Calculations on Sc3InAlN5 (space group Imm2) with GGA-PBEsol yield a lowest ω$_{opt}$(Γ) (< 0 if imaginary) of -77.60 cm^-1. With r²SCAN, we obtain for AgCuZnSiSe4 (space group I-4) (-0.5% biaxial strain in the (100) plane) (remark: without LO-TO splitting) a highest phonon wavenumber at q = 0 (without LO–TO splitting) of 400 cm^-1. Calculations on SrPbHf$_2$O$_6$ (space group Imm2) (uniaxially strained by +2% along [001], zero transverse strain) with r²SCAN yield an avg. NN distance r$_{NN}$ of 2.173 Å, a shortest center-to-vertex distance in the Pb coordination polyhedron of 2.570 Å and a d$_{max}$ from Pb to its first coordination shell of 2.837 Å. Calculations on Ti3Ir2Pt (space group P4/mmm) (+1.2% biaxial strain in the (001) plane) with HSE yield a calculated band gap E$_g$ of 0.0 eV. Calculations on WSi$_2$C$_3$ (space group P3m1) with GGA-PBEsol yield an atomic volume of 11 A^3/atom. Calculations on BaAu$_2$GaGe (space group F222) with MS-PBEl yield a calculated band gap E$_g$ of 0.0 eV. Calculations on SrRu$_2$P$_2$ (space group I4/mmm) with r²SCAN yield a mass density of 6.341 g/cm3, an avg. NN distance r$_{NN}$ of 2.512 Å, a unit-cell parameter a of 4.030 Å, a c-axis lattice parameter of 11.34 Å and a Ru-site bond length averaged over the 4 nearest neighbours of 2.310 Å. As measured, it has a = 4.033, c = 11.135 Å (diffraction). With r²SCAN, we obtain for GeSi$_7$ (space group Pmm2) (remark: without LO-TO splitting) a highest phonon wavenumber at q = 0 (without LO–TO splitting) of 511 cm^-1. Calculations on SrSn5 (space group P6/mmm) (on the lattice of SrIn5) with LDA yield a near-Fermi-level density of states (DOS, window half-width ≈ 0.2 eV) of 0.417 states/eV per atom. Calculations on Ca$_2$ThS$_4$ (space group Cmmm) ([001] axis strained uniaxially by -4.5%) with r²SCAN (remark: without LO-TO splitting) yield a highest phonon wavenumber at q = 0 (without LO–TO splitting) of 293 cm^-1. Calculations on Hf2V3Pt (space group R-3m) (-1.5% uniaxial strain along [0001]) with GGA-PBEsol yield a lowest ω$_{opt}$(Γ) (< 0 if imaginary) of 116.8 cm^-1. With DD-r2SCANH, we obtain for NaRhSSe (space group R3m) a calculated min. direct gap of 1.562 eV. With HSE, we obtain for CaCu$_4$P$_2$ (space group R$\bar{3}$m) an atomic volume of 15 A^3/atom. Calculations on Nb$_2$O$_5$ (space group C2/m) with r2SCAN+rVV10 (remark: doubtful: it relaxed to a cell whose proportions differ from the given one's by over 8%) yield an atomic volume of 16 A^3/atom. In experiments on Nb2O5 (C2/m), the volume is 14.64 Å³/atom (diffraction). With r2SCAN-L, we obtain for B2 RhAl (-3% (110) biaxial strain) an atomic volume of 13 A^3/atom. With r²SCAN, we obtain for CaP2N4 (space group Cc) a hole effective mass (harmonic mean over directions) of 1.236 m₀. With GGA-PBEsol, we obtain for CdZn$_3$S$_3$Te (space group Cm) an enthalpy of formation of -0.6 eV per atom. Calculations on KCsS (space group P63/mmc) with GGA-PBEsol yield an enthalpy of formation of -0.9 eV per atom. Calculations on BaMnAs (space group P4/nmm) (in the unit cell of BaMnP) with LDA yield a net magnetic moment μ of 0.6 μB/atom. With SevenNet-0 (machine-learned potential), we obtain for Ge$_5$Si$_2$C (space group P3m1) an atomic volume of 19 A^3/atom. With LDA, we obtain for CdHgZn2Te4 (space group Cm) (+2% uniaxial strain along [100]) an E(ε) − E(0) of 2.469 meV atom⁻¹ and a stress along the uniaxial loading direction (positive for tension) of 1.309 GPa. Calculations on AgAlSe2 (space group P-4m2) with r²SCAN yield a lowest ω$_{opt}$(Γ) (< 0 if imaginary) of 47.85 cm^-1, an average lattice thermal conductivity at room temperature of 1.757 W/mK, an in-plane (⊥ c) lattice thermal conductivity at room temperature of 2.072 W/mK and a direction-averaged lattice contribution to the thermal conductivity at room temperature with every element isotopically pure of 1.766 W/mK. Calculations on InGa$_4$P$_5$ (space group R3m) with GGA-PBEsol yield a transverse elastic wave velocity in the polycrystal of 3.299 km/s and a Debye characteristic temperature from elastic data of 394.6 K. With r²SCAN, we obtain for Sc$_2$TiN$_3$ (space group Immm) (in the unit cell of Sc$_2$ZrN$_3$) (remark: without LO-TO splitting) a highest phonon wavenumber at q = 0 (without LO–TO splitting) of 530 cm^-1. With HSE, we obtain for Ta$_2$Ti$_2$GeSi (space group P4mm) a near-Fermi-level density of states (DOS, window half-width ≈ 0.2 eV) of 0.413 states/eV per atom. With HSE, we obtain for Ag$_4$Al$_3$ (space group Immm) (-2% (001) biaxial strain) an atomic volume of 16 A^3/atom. With PET-OMAD-S (machine-learned potential), we obtain for AuPd2In (space group I4/mmm) (remark: without LO-TO splitting) a highest phonon wavenumber at q = 0 (without LO–TO splitting) of 184 cm^-1. Calculations on LaScIn$_4$ (space group P6/mmm) with GGA-PBEsol yield a resistivity ρ at 300 K of 55 μΩ-cm. With r²SCAN, we obtain for MgHgS$_2$ (space group Pmc2$_1$) a static k value of 11. With LDA, we obtain for Sr$_2$SnI$_6$ (space group C2/m) (remark: without LO-TO splitting) a highest phonon wavenumber at q = 0 (without LO–TO splitting) of 153 cm^-1. With rSCAN, we obtain for Sr8SbAs3 (space group Amm2) (remark: doubtful: it includes the strain energy of another functional's geometry) a mixing energy relative to Sr$_2$Sb and Sr$_2$As in the I4/mmm structure of 9.111 meV atom⁻¹. Calculations on Mg$_2$YLu$_2$In (space group P3m1) with MS-PBEl yield an atomic volume of 26 A^3/atom.